DFT results

L12 Ni₃Si, -1.6% strain applied along the [111] axis / DFT (PBEsol) / lattice constant a 3.452 Å / density 8.242 g/cm³ / mean distance to the nearest neighbour 2.425 Å / shortest distance from Ni to its first shell of neighbours 2.425 Å / longest distance from Ni to its first shell of neighbours 2.457 Å / mean transverse strain 0.413 %; vs experiment: unstrained Ni3Si (Cu3Au type, Pm-3m): a = 3.507 Å; unstrained Ni3Si (Pm-3m): density = 7.857 g/cm³ (X-ray)
TiNb₂C (space group No. 194) / DFT (PBEsol) / lattice constant a 3.064 Å / lattice constant c 14.50 Å / density 6.919 g/cm³ / mean distance to the nearest neighbour 2.368 Å
zinc-blende MgS / DFT (PBEsol) / lattice constant a 5.649 Å / density 2.077 g/cm³ / mean distance to the nearest neighbour 2.446 Å / mean distance from Mg to its 4 nearest neighbours 2.446 Å; vs experiment: a = 5.62 Å (zincblende); MgS (cubic, Fm-3m): density = 2.68 g/cm³ (298 K)
SrAlSiH (space group No. 156), (0001) biaxial strain, ε = -1.5% / DFT (PBEsol) / lattice constant a 4.141 Å / lattice constant c 4.849 Å / density 3.314 g/cm³ / mean distance to the nearest neighbour 2.097 Å / shortest distance from Al to its first shell of neighbours 1.759 Å / longest distance from Al to its first shell of neighbours 1.759 Å; vs experiment: unstrained SrAlSiH (P3m1): a = 4.214, c = 4.952 Å (powder)
Cs₂TeI₆ (space group No. 225), 1 GPa / DFT (r2SCAN) / lattice constant a 11.61 Å / density 4.901 g/cm³ / mean distance to the nearest neighbour 3.197 Å / shortest distance from Te to its first shell of neighbours 2.938 Å / longest distance from Te to its first shell of neighbours 2.938 Å / change in volume -7.041 %; vs experiment: Cs2TeI6 (cubic, Fm-3m) at ambient pressure: a = 11.72 Å, density = 4.7 g/cm³
rock-salt NaCl (space group Fm-3m) / DFT (PBEsol) / lattice constant a 5.603 Å / density 2.206 g/cm³ / mean distance to the nearest neighbour 2.802 Å / mean distance from Cl to its 6 nearest neighbours 2.802 Å; vs experiment: a = 5.64 Å (cubic), density = 2.163 g/cm³ (rocksalt, single crystal)
w-AlN, (0001) biaxial strain, ε = +2% / DFT (PBEsol) / lattice constant a 3.175 Å / lattice constant c 4.920 Å / density 3.170 g/cm³ / mean distance to the nearest neighbour 1.909 Å / shortest distance from Al to its first shell of neighbours 1.909 Å / longest distance from Al to its first shell of neighbours 1.914 Å; vs experiment: unstrained AlN (P63mc): density = 3.255 g/cm³; unstrained AlN (wurtzite, P63mc): a = 3.11, c = 4.98 Å
L12 TaRh₃ / DFT (PBEsol) / lattice constant a 3.846 Å / density 14.29 g/cm³ / mean distance to the nearest neighbour 2.720 Å / mean distance from Ta to its 12 nearest neighbours 2.720 Å; vs experiment: a = 3.86 Å
BeZnSeTe (space group R3m), +3% uniaxial strain along [0001] / DFT (PBEsol) / lattice constant a 3.952 Å / lattice constant c 20.00 Å / density 5.174 g/cm³ / mean distance to the nearest neighbour 2.344 Å / shortest distance from Zn to its first shell of neighbours 2.451 Å / longest distance from Zn to its first shell of neighbours 2.663 Å
TiNbC (space group No. 156) / DFT (PBEsol) / lattice constant a 3.057 Å / lattice constant c 4.896 Å / density 6.401 g/cm³ / mean distance to the nearest neighbour 2.134 Å
AlB2-type ScB₂ / DFT (PBEsol) / lattice constant a 3.129 Å / lattice constant c 3.487 Å / density 3.739 g/cm³ / mean distance to the nearest neighbour 2.041 Å / mean distance from Sc to its 12 nearest neighbours 2.511 Å; vs experiment: a = 3.146, c = 3.518 Å (hexagonal), density = 3.67 g/cm³ (AlB2 type, 298 K)
YCo₂B₂ (space group No. 139) / DFT (PBEsol) / lattice constant a 3.511 Å / lattice constant c 9.263 Å / density 6.641 g/cm³ / mean distance to the nearest neighbour 2.157 Å; vs experiment: a = 3.56 Å (298 K)